Calculated properties

- PbZrO₂I₂ (space group P4mm, #99): SevenNet-0+D3(BJ) (machine-learned potential) (remark: without LO-TO splitting) ω_max(Γ) 433 1/cm
- AlBN₂ (space group Pmma, #51): rev-vdW-DF2 (remark: without LO-TO splitting) ω_max(Γ) 1257 1/cm
- TaSbO₅ (space group I4mm, #107): PBEsol (remark: without LO-TO splitting) ω_max(Γ) 1007 1/cm
- HfMoSi₄ (space group Cmme, #67): PET-OMAD-S (machine-learned potential) (remark: without LO-TO splitting) ω_max(Γ) 365 1/cm
- ordered Mg₀.₄Hg₀.₆S (space group Imm2, #44): SevenNet-l3i5 (machine-learned potential) (remark: without LO-TO splitting) ω_max(Γ) 329 1/cm
- alpha-zirconium, uniaxial [11-20] strain of -1%: PBE (remark: without LO-TO splitting) ω_max(Γ) 151 1/cm
- γ-indium monoselenide, external pressure of 4.5 GPa: PBE+D3(BJ) (remark: without LO-TO splitting) ω_max(Γ) 242 1/cm [measured: InSe (gamma (layered), R3m) at ambient pressure: highest zone-centre phonon = 227 cm⁻¹ (Raman)]
- rock-salt SnTe (space group Fm-3m), -1% biaxial strain in the (001) plane: MACE-MPA-0 (machine-learned potential) (remark: without LO-TO splitting) ω_max(Γ) 36 1/cm [measured: unstrained SnTe (rock salt, Fm-3m): zone-centre TO phonon = 3.2 meV (4 K)]
- V₂Nb₃Ta₂C₇ (space group R3m, #160): PET-OMat-S (machine-learned potential) (remark: without LO-TO splitting) ω_max(Γ) 655 1/cm
- ScIn3O6 (space group Cm): SevenNet-l3i5 (machine-learned potential) (remark: without LO-TO splitting) ω_max(Γ) 616 1/cm
- IrPtSi₂ (space group Pmn2₁, #31): SevenNet-0 (machine-learned potential) (remark: without LO-TO splitting) ω_max(Γ) 332 1/cm
- SiGe (space group P3m1): GFN1-xTB (tight binding) (remark: without LO-TO splitting) ω_max(Γ) 429 1/cm [measured: Si0.5Ge0.5 (diamond-type random alloy, Fd-3m): highest zone-centre phonon = 490 cm⁻¹ (film, 300 K, Raman scattering)]